Computed values

| compound | symmetry | case | lab value | functional | remark | result |
|---|---|---|---|---|---|---|
| SnHgSeTe | P6_3mc | - | - | r2SCAN+rVV10 | - | calculated E_gap 0.41 eV |
| AuInS2 | R-3m | - | - | mTASK | - | effective mass of electrons 0.24 m0 |
| Cu7P | Fm-3m | - | - | BLYP | - | volume 13.0 Å^3/atom |
| MnAlF5 | Immm | under biaxial strain of +1.6% in the (100) plane | unstrained MnAlF5 (Cmcm): volume = 12.03 Å³/atom (diffraction) | r²SCAN | - | volume 12.4 Å^3/atom |
| SrCuInSe3 | P2_1/m | - | - | r²SCAN | - | volume 24.7 Å^3/atom |
| Sn2ZrF8 | C2/m | under biaxial strain of -1.2% in the (001) plane | - | DD-RSH-CAM | - | calculated lowest direct band-gap energy E_dir 6.789 eV |
| K3LuBi2O8 | P-3m1 | - | - | LDA | - | effective mass of electrons 0.36 m0 |
| half-Heusler NbIrSn | - | - | - | HSE06 | - | effective mass of electrons 0.27 m0 |
| BeZn4STe4 | I-4 | - | - | GGA-PBEsol | - | effective mass of electrons 0.12 m0 |
| TiTe2 | Fd-3m | - | - | HSEsol | without LO-TO splitting | top zone-centre optical mode 272 1/cm |
| ordered Cd0.2Zn0.8Se0.2Te0.8 | R3m | under biaxial strain of +1.2% in the (10-10) plane | - | r2SCAN+D4 | - | volume 28.7 Å^3/atom |
| La3AlO | Pm-3m | on the lattice of La3SnO | - | r²SCAN | - | orientationally averaged unscreened plasma frequency 3.811 eV; (ρλ)_avg over directions 18.95 10⁻¹⁶ Ω m² |